Calculated properties

| Crystal | Space group | Case | Theory | Remark | Result | measured |
|---|---|---|---|---|---|---|
| GaAlP2 | R3m | - | PBEsol on HSE06 bands+SOC | - | electron mobility at 300 K (mean over directions) 320.3 cm²/(V s); electron mobility at 300 K (in the basal plane) 294.3 cm²/(V s); electron mobility at 300 K (along c) 372.1 cm²/(V s); electron mobility at 300 K (in the strained plane, on average) 294.3 cm²/(V s); electron mobility at 300 K (normal to the strained plane) 372.1 cm²/(V s); hole mobility at 300 K (mean over directions) 150.7 cm²/(V s) | - |
| ε-Fe2N-type vanadium hemicarbide | - | - | PET-OMAD-S (machine-learned potential) | without LO-TO splitting | highest zone-center phonon frequency 710 cm-1 | - |
| CdSiN₂ | R3̄m | - | RPA@r²SCAN | - | formation energy 0.43 eV/atom | - |
| Au₄ZnGe₂ | P4/mmm | - | PET-OMat-S (machine-learned potential) | - | volume 18.8 Å³/atom | - |
| NaCuC2 | P4/mmm | +1% uniaxial strain along [100] | GW (G0W0@r²SCAN) | - | calculated band gap 2.06 eV | - |
| GeSi₃ | P3m1 | at 2 GPa | PET-MAD-S 1.6 (machine-learned potential) | - | volume 20.3 Å³/atom | - |
| Rb2TaNbS6 | Imm2 | - | DFT-r2SCAN | doubtful: the cells may differ in a second way, such as a distortion that only some of them made, so their differences needn't come from the stated change | highest zone-centre vibration of the computed cell 498.7 cm⁻¹ | - |
| Cs₂Na₂ZrS₃Se | P1 | - | DFT-PBEsol | - | volume 36.7 Å³/atom | - |
| LiZn₂AlO₄ | I4̄2m | - | DFT-r2SCAN | - | mean lattice thermal conductivity at 300 K 23.79 W/(m K); lattice thermal conductivity across the c axis at 300 K 23.53 W/(m K); lattice thermal conductivity along the c axis at 300 K 24.29 W/(m K); mean lattice thermal conductivity at 300 K with a single isotope of each element 25.88 W/(m K) | - |
| platinum diantimonide (PtSb₂) | Fm3̄m | - | DFT-PBEsol | - | calculated band gap 0.00 eV | PtSb2 (pyrite, Pa-3): band gap = 0.1 eV (indirect, optical absorption) |
| IrPt₃Sn₈ | Pm3̄m | - | DFT-r2SCAN | - | volume 22.3 Å³/atom | - |
| Ba₃Sb₂O₈ | R3̄m | +2.4% biaxial strain in the (0001) plane | DSH | - | calculated band gap 6.42 eV | - |
| TlAgS | P-6m2 | - | MACE-MPA-0 (machine-learned potential) | - | elastic constant C44 9.56 GPa; Poisson's ratio (Hill average) 0.406; longitudinal speed of sound in a polycrystal 2.557 km/s; transverse speed of sound in a polycrystal 1.016 km/s; elastic Debye temperature 116.0 K | - |
| SrMgAg₅ | I4̄m2 | +0.75% uniaxial strain along [001] | DFT-PBEsol | - | lowest optical phonon at the zone centre (negative if imaginary) 65.86 cm⁻¹ | - |
| potassium hexafluoroarsenate(V) (KAsF₆) | R3̄ | +3% uniaxial strain along [0001], other dimensions held | DFT-PBEsol | - | energy relative to the unstrained cell 1.144 meV/atom; uniaxial stress, positive in tension 0.764 GPa | - |
| Hf₃Cu₂Zn | P4/mmm | - | AM05 | - | net magnetic moment 0.10 μB/atom | - |
| HfZrSi₂As₂ | P4mm | - | optB88-vdW | - | volume 18.3 Å³/atom | - |
| AuAgF₆ | R3̄ | - | DFT-r2SCAN | - | formation energy -1.20 eV/atom | - |
| ZrS3 | P21/m | -3.6% biaxial strain in the (001) plane, other dimensions held | DFT (LDA) | - | energy relative to the unstrained cell 29.22 meV/atom; mean in-plane stress, positive in tension -7.220 GPa | - |
| 2H-molybdenum(IV) telluride | P6₃/mmc | - | PBEsol on HSE06 bands+SOC | doubtful | electron mobility at 300 K (mean over directions) 148.3 cm²/(V s); electron mobility at 300 K (along c) 156.4 cm²/(V s); electron mobility at 300 K (along the stress) 156.4 cm²/(V s) | - |
| Zr₂Co | I4/mcm | - | DFT (LDA) | doubtful: it includes the strain energy of another functional's geometry | formation energy -0.30 eV/atom | formation enthalpy = -79.3 kJ/mol (by direct synthesis calorimetry) |
| CaCdGa3 | I-4m2 | - | PET-MAD-S 1.6 (machine-learned potential) | - | bulk modulus 55 GPa | - |
| AlVO4 | P2/c | - | DFT-r2SCAN | without LO-TO splitting | highest zone-center phonon frequency 857 cm-1 | - |
| Ba₃SnS₄ | Pmm2 | - | DFT-PBEsol | - | formation energy -1.72 eV/atom | - |
| CoPdAu₂In | P3m1 | - | DFT-r2SCAN | not the ground state | net magnetic moment 0.43 μB/atom | - |
| InAlSe₂Te | Cm | - | HSE06+D3(BJ) | - | density of states within about 0.2 eV of the Fermi level 0.039 states/eV per atom | - |
| AuBiO4 | I-4 | - | DFT-HSE06 | - | mean electron effective mass 0.56 m_e | - |
| Zn₇Se₂Te₅ | C2/m | - | vdW-DF3-opt1 | doubtful: it includes the strain energy of another functional's geometry | formation energy -0.25 eV/atom | - |
| Sc₂NbZn | P4/mmm | -3.6% biaxial strain in the (100) plane, other dimensions held | DFT-PBEsol | - | density of states within about 0.2 eV of the Fermi level 0.856 states/eV per atom; mean Fermi velocity 3.065 10⁵ m/s; energy relative to the unstrained cell 35.81 meV/atom; mean in-plane stress, positive in tension -9.096 GPa | - |
| MgCdO₂ | Pmmn | - | mBJ | - | mean electron effective mass 0.35 m_e | - |
| Ta4W2Ru3 | P-3m1 | - | HSE03 | - | density of states within about 0.2 eV of the Fermi level 0.728 states/eV per atom | - |
| SrGa2S2Se2 | Cccm | - | r²SCAN+D4 | - | volume 25.1 Å³/atom | - |